Simulation summary

## wurtzite MgSe in P63mc
HSE03 results
calculated bandgap energy: 3.44 eV
experiment: MgSe (zinc blende, F-43m): band gap 4.05 eV (300 K)

## InGaSe2 in R3m, +3% (0001) biaxial strain
GW (G0W0 from PBE) results
remark: doubtful: the step to a band edge, which was taken from another method's bands, may not hold here
calculated bandgap energy: 0.00 eV

## ScPb2BiO6 in Amm2
WC results
calculated bandgap energy: 0.00 eV

## CuFe7C2 in P4/mmm, -0.5% (001) biaxial strain
DFT-LDA results
calculated bandgap energy: 0.00 eV

## Ta2Mo2O11 in R-3m, P = 8 GPa
optB86b-vdW results
calculated bandgap energy: 2.76 eV

## germanium monosulfide (GeS) in R3m, -1.5% (0001) biaxial strain
GW (G0W0 from PBE) results
remark: doubtful: the gap is so narrow that the bands may be crossed or inverted
calculated bandgap energy: 0.07 eV
experiment: unstrained GeS (Pnma): band gap 1.6 eV

## Ga4Al4P3As5 in Pm, under uniaxial strain of +0.8% in the [010] direction
HSE06@PBE results
calculated bandgap energy: 1.77 eV

## Y2InGaO6 in P-6m2, -1% (0001) biaxial strain
PBE0@PBE results
calculated bandgap energy: 4.64 eV

## Ti2CS2 in I4/mmm, P = 4 GPa
PBE+D3(BJ) results
calculated bandgap energy: 0.00 eV

## orthorhombic zinc germanium nitride, -2.4% (010) biaxial strain
HSE06@PBE results
calculated bandgap energy: 3.20 eV
experiment: unstrained ZnGeN2 (Pna21): band gap 3.2 eV (powder, diffuse reflectance at room temperature)

## β-quartz silica, -1.2% (10-10) biaxial strain
HSE06@PBE results
calculated bandgap energy: 7.40 eV
experiment: unstrained SiO2 (amorphous, fused silica): band gap 9.0 eV (298 K)

## Pb3HfTi2O9 in Cmmm
PBEsol+U results
calculated bandgap energy: 2.35 eV